Computed values

compound; symmetry; system; method; remark; result; experimental value
ordered MnAs0.5Sb0.5 (11-20); P-6m2; 7.5-Å-thick slab; DFT-LDA; doubtful: it includes the strain energy of another functional's geometry; surface energy per unit area 1.14 J/m2; -
stannite Cu2ZnSnSe4; -; Re substituting for Sn, 1 in 5; r²SCAN+D3(BJ); -; "net spin magnetization integrated over the cell 1.094 Bohr magnetons; largest local magnetic moment (spin contribution) 0.601 Bohr magnetons"; -
Ca2AlF8; C2/m; (100) surface, 13.1 Å film; DFT-LDA; -; WF 7.66 eV; -
SrBeAsH; P4/nmm; -; MVS; -; "computed widest band gap in the vicinity of the Fermi level 1.802 eV; computed energy gap between occupied and unoccupied states 1.802 eV"; -
SrCaMgAsSb (110); Cmc2_1; 8.7-Å-thick slab; DFT-LDA; doubtful: it includes the strain energy of another functional's geometry; surface energy per unit area 1.02 J/m2; -
Sr7Ca3; C2/m; Sc substituting for Sr (site 3 of 4), 2.86% Sc; r²SCAN+SOC; -; electronic density of states near the Fermi level (within about 0.4 eV) 1.230 states/eV per atom; -
Ti4ZnInO2; P-6m2; neutral point defect Zn(Ti) (site 2 of 2), 32-atom supercell; HSE; -; electronic density of states near the Fermi level (within about 0.4 eV) 0.445 states/eV per atom; -
Li2PbGeCl6; R3; point defect Ga(Ge), sublattice concentration 1/4; MACE-MPA-0 (machine-learned potential); -; energy of substitution 0.12 eV; -
ordered In0.8Al0.1Ga0.1P0.6Sb0.4; C2; -; HSE; -; formation energy from the elements -0.26 eV atom⁻¹; -
LaNi4Si; Cmmm; Hf substituting for La, 1 in 6; r²SCAN; -; energy of substitution -0.09 eV; -
SnZr2STe4Se; Cm; -; r²SCAN; doubtful: it relaxed to a cell whose proportions differ from the given one's by over 8%; formation energy from the elements -0.90 eV atom⁻¹; -
TiNbMo (11-20); P3m1; 11.2-Å-thick slab; rVV10; -; WF 4.69 eV; -
Cs4BeP2; R-3m; -; HSE; -; "a-axis lattice constant 6.110 Å; c-axis length 26.57 Å; density 3.494 g/cc; mean nearest-neighbor separation 2.917 Å; separation of the closest pair of atoms 1.991 Å"; -
V7Pt; I4/mmm; -; r²SCAN; -; formation energy from the elements -0.27 eV atom⁻¹; -
Bi2Sb2STe5; P2/m; sheet, 2 layers; sX-LDA; -; computed smallest valence-to-conduction band gap at the same k-point 0.696 eV; -
ZnGa4Al5 (110); P2/m; 4.1-Å-thick slab; r²SCAN; -; surface energy per unit area 0.67 J/m2; -
LaBr3; -; slab cut parallel to the (0001) plane, thickness ≈ 11 Å, Cl substituted for the outermost Br; HSEsol; -; computed energy gap 4.43 eV; -
W2CoPt4Cu; Pmmm; point defect Au(Cu), sublattice concentration 1/4; AM05; -; "electronic density of states near the Fermi level (within about 0.4 eV) 1.232 states/eV per atom; net spin magnetization integrated over the cell 0.012 Bohr magnetons; largest local magnetic moment (spin contribution) 1.294 Bohr magnetons"; -
TiCoIr; Imma; -; r²SCAN; doubtful: the cell and its end members may not have kept one structure; energy relative to the composition-weighted average of TiCo2 and TiIr2 in their Fd-3m forms -59.08 meV atom⁻¹; -
MoSi2 (001); Pnma; 16.7-Å-thick slab; GGA-PBEsol; -; electronic density of states near the Fermi level (within about 0.2 eV) 0.192 states/eV per atom; -
orthorhombic AgCNS; -; point defect Se(Ag), sublattice concentration 1/8; EV93; -; "computed widest band gap in the vicinity of the Fermi level 2.623 eV; computed energy gap between occupied and unoccupied states 0.117 eV"; AgCNS (C2/c): band gap 3.4 eV (powder, nanostructure, diffuse reflectance)
ordered Cd0.25Zn0.75Se0.625S0.125Te0.25; Cm; -; Stillinger-Weber (force field); -; V/N 25.0 Å3/atom; -
LaY3Sn4; Cm; -; r²SCAN+SOC; -; V/N 28.8 Å3/atom; -
Pd7SnP2 (110); Fmmm; 5.9-Å-thick slab; GGA-PBEsol; -; surface energy per unit area 1.33 J/m2; -